Calculated properties

## AlGa3N4 (Cm)
HSE06 hybrid DFT results
calculated band gap: 3.73 eV
experiment: AlGa3N4 (alloy, P63mc): band gap = 3.95 eV (film, 106 nm, 300 K, spectroscopic ellipsometry)

## Hg3ZrS2F6 (P-3m1)
r2SCAN meta-GGA results
hull distance: 0.0 meV per atom
cohesive energy: 3.80 eV per atom
calculated density: 6.34 g/cm3
formation energy E_f calculated with spin–orbit coupling (SOC): -2.280 eV per atom

## Cr2NdSi2 (I4/mmm)
r2SCAN meta-GGA results
distance between nearest silicon atoms: 2.44 angstrom
distance between the nearest chromium and silicon atoms: 2.52 angstrom
distance between the nearest neodymium and silicon atoms: 3.13 angstrom

## As2Se2S (P-1)
r2SCAN+rVV10 results
electron effective mass at 4° from the a axis: 0.24 m₀
effective electron mass at 17° to the b* axis: 1.1 m₀
effective electron mass at 15° to the ab-plane normal: 2.1 m₀